Simulation summary

Compound  Space group  System  Theory  Remark  Result  lab value
CuAuCs₆O₂  P6̄m2  neutral O vacancy defect (VO), supercell size: 30 atoms  WC  -  calculated widest DOS gap near the Fermi level E_F 1.367 eV; calculated HOMO-LUMO energy gap ΔE_HL 0.000 eV  -
LiH  R3̄m  ε_biaxial = -2.4%, strain plane (111)  PBEsol  -  calculated widest DOS gap near the Fermi level E_F 2.680 eV; calculated HOMO-LUMO energy gap ΔE_HL 2.680 eV  -
InAl2As3  P3m1  -  PBE0  -  calculated widest DOS gap near the Fermi level E_F 2.556 eV; calculated HOMO-LUMO energy gap ΔE_HL 2.556 eV  -
SrSe₂  I4/mcm  -  HSE06  -  calculated widest DOS gap near the Fermi level E_F 1.418 eV; calculated HOMO-LUMO energy gap ΔE_HL 1.418 eV  -
CdHgZn2S4  P3m1  neutral Hg vacancy, 32-atom cell  r2SCAN  -  calculated widest DOS gap near the Fermi level E_F 1.595 eV; calculated HOMO-LUMO energy gap ΔE_HL 0.000 eV  -
anatase-type ZrO2  I41/amd  F substituting for O, 5% F  PBE  -  calculated widest DOS gap near the Fermi level E_F 3.873 eV; calculated HOMO-LUMO energy gap ΔE_HL 0.000 eV  undoped ZrO2 (phase not stated): band gap = 5.8 eV
Zn₂CdMgO₄  P3m1  F atom occupying an O lattice site (FO) (next to 4 Zn), substitution level 1/16  WC  -  calculated widest DOS gap near the Fermi level E_F 0.203 eV; calculated HOMO-LUMO energy gap ΔE_HL 0.000 eV  -
NiAs-type MgTe  P6₃/mmc  neutral O in an interstitial position (Oᵢ), supercell size: 48 atoms  B3LYP  -  calculated widest DOS gap near the Fermi level E_F 2.504 eV; calculated HOMO-LUMO energy gap ΔE_HL 2.504 eV  undoped MgTe (phase not stated): band gap = 3.6 eV
β-Si3N4  P63/m  neutral Si vacancy, 28-atom cell  PBEsol  doubtful: the moment doesn't fit the electron count, so bands are partly filled on this k-mesh  calculated widest DOS gap near the Fermi level E_F 3.323 eV; calculated HOMO-LUMO energy gap ΔE_HL 0.000 eV  undoped Si3N4 (amorphous): band gap = 5.0 eV (298 K)
TlInS2-II  R-3m  neutral In vacancy, 28-atom cell  PBEsol  -  calculated widest DOS gap near the Fermi level E_F 0.638 eV; calculated HOMO-LUMO energy gap ΔE_HL 0.000 eV  undoped TlInS2 (C2/c): band gap = 2.2 eV (indirect)
InNaK₂P₂  C2/c  Mg atom occupying an In lattice site (MgIn), substitution level 1/4  HSE06  -  calculated widest DOS gap near the Fermi level E_F 1.595 eV; calculated HOMO-LUMO energy gap ΔE_HL 0.000 eV; total magnetic moment per cell 1 Bohr magnetons; largest local spin magnetic moment μ_spin 0.079 Bohr magnetons  -
GaAl5N6  Cm  neutral Al vacancy (site 2 of 5), 36-atom cell  TPSS  -  calculated widest DOS gap near the Fermi level E_F 2.319 eV; calculated HOMO-LUMO energy gap ΔE_HL 0.272 eV  -
Na₂RbBO₃  Pmmn  H atom occupying an O lattice site (HO) (5-fold site), 16.7% H substitution  LAK  doubtful  calculated widest DOS gap near the Fermi level E_F 1.805 eV  -
Zn₃HgS₄  P3m1  Au atom occupying a Zn lattice site (AuZn) (site 5 of 6), 16.7% Au substitution  r2SCAN  doubtful  calculated widest DOS gap near the Fermi level E_F 0.209 eV  -
Ga2PSb  P-4m2  under +1% of biaxial strain in the (001) plane  r2SCAN  -  calculated widest DOS gap near the Fermi level E_F 0.473 eV; calculated HOMO-LUMO energy gap ΔE_HL 0.473 eV  -
Al₂GaN₃  P3m1  -  HSE06@PBE  -  calculated widest DOS gap near the Fermi level E_F 4.290 eV; calculated HOMO-LUMO energy gap ΔE_HL 4.290 eV  Al2GaN3 (alloy, P63mc): band gap = 4.87 eV (film, optical transmittance and reflectance)
As₄P₃Br₃  -  neutral As vacancy defect (VAs) (next to 1 As and 4 Br) in a sheet, supercell size: 30 atoms  LDA  -  calculated widest DOS gap near the Fermi level E_F 0.451 eV; calculated HOMO-LUMO energy gap ΔE_HL 0.000 eV  -
Si2GeSn  P-4m2  neutral Si-on-Sn antisite, 32-atom cell  HSE06@PBE  -  calculated widest DOS gap near the Fermi level E_F 0.694 eV; calculated HOMO-LUMO energy gap ΔE_HL 0.694 eV  -
LaCsS₂  R3̄m  -  HSE06  -  calculated widest DOS gap near the Fermi level E_F 3.464 eV; calculated HOMO-LUMO energy gap ΔE_HL 3.464 eV  -
SnSi6C7  R3m  -  GFN1-xTB (tight binding)  -  calculated widest DOS gap near the Fermi level E_F 1.770 eV; calculated HOMO-LUMO energy gap ΔE_HL 1.770 eV  -
RbK₅S₆  Amm2  neutral O in an interstitial position (Oᵢ), supercell size: 36 atoms  r2SCAN  -  calculated widest DOS gap near the Fermi level E_F 1.647 eV; calculated HOMO-LUMO energy gap ΔE_HL 1.647 eV  -
SnSi₃  R3m  -  r2SCAN  -  calculated widest DOS gap near the Fermi level E_F 0.365 eV; calculated HOMO-LUMO energy gap ΔE_HL 0.365 eV  -
BiSbSe₂Te  -  two-dimensional (2D) nanosheet  HSE06@PBE  -  calculated widest DOS gap near the Fermi level E_F 1.361 eV; calculated HOMO-LUMO energy gap ΔE_HL 1.361 eV  -
pyrite-type RuS₂  -  -  HSE06@PBE  -  calculated widest DOS gap near the Fermi level E_F 1.689 eV; calculated HOMO-LUMO energy gap ΔE_HL 1.689 eV  band gap = 1.3 eV
GeSi3O8  Cmmm  B substituting for Si (site 2 of 2), 1 in 6  PBEsol  -  calculated widest DOS gap near the Fermi level E_F 3.751 eV; calculated HOMO-LUMO energy gap ΔE_HL 0.000 eV  -
MgSr₂B₂S₆  C2/m  -  RPBE  -  calculated widest DOS gap near the Fermi level E_F 1.679 eV; calculated HOMO-LUMO energy gap ΔE_HL 1.679 eV  -
SiO₂  P1  N atom occupying an O lattice site (NO) (site 5 of 8), 6.25% N substitution  PBE  -  calculated widest DOS gap near the Fermi level E_F 4.112 eV; calculated HOMO-LUMO energy gap ΔE_HL 1.024 eV  undoped SiO2 (quartz, P3121): band gap = 9.0 eV (approximate)
Zn₂Hg₃MgS₆  P3m1  neutral S interstitial (Sᵢ), supercell size: 36 atoms  HSE06@PBE  -  calculated widest DOS gap near the Fermi level E_F 1.255 eV; calculated HOMO-LUMO energy gap ΔE_HL 1.255 eV  -
Zn₃Hg₂S₅  Cm  N atom occupying a S lattice site (NS) (site 2 of 5), substitution level 1/15  r2SCAN  -  calculated widest DOS gap near the Fermi level E_F 0.801 eV; calculated HOMO-LUMO energy gap ΔE_HL 0.000 eV  -
GeSiN2O  Cm  neutral Si vacancy, 30-atom cell  HSE06@PBE  -  calculated widest DOS gap near the Fermi level E_F 1.835 eV; calculated HOMO-LUMO energy gap ΔE_HL 1.789 eV; total magnetic moment per cell 4 Bohr magnetons; largest local spin magnetic moment μ_spin 0.393 Bohr magnetons  -
SnTiO₄  F4̄3m  Sb atom occupying a Ti lattice site (SbTi), substitution level 1/4  PBE  -  calculated widest DOS gap near the Fermi level E_F 2.026 eV; calculated HOMO-LUMO energy gap ΔE_HL 0.192 eV  -
SrHfO3  Imma  -  HSE06@PBE  -  calculated widest DOS gap near the Fermi level E_F 5.772 eV; calculated HOMO-LUMO energy gap ΔE_HL 5.772 eV  SrHfO3 (cubic perovskite, Pm-3m): band gap = 6.1 eV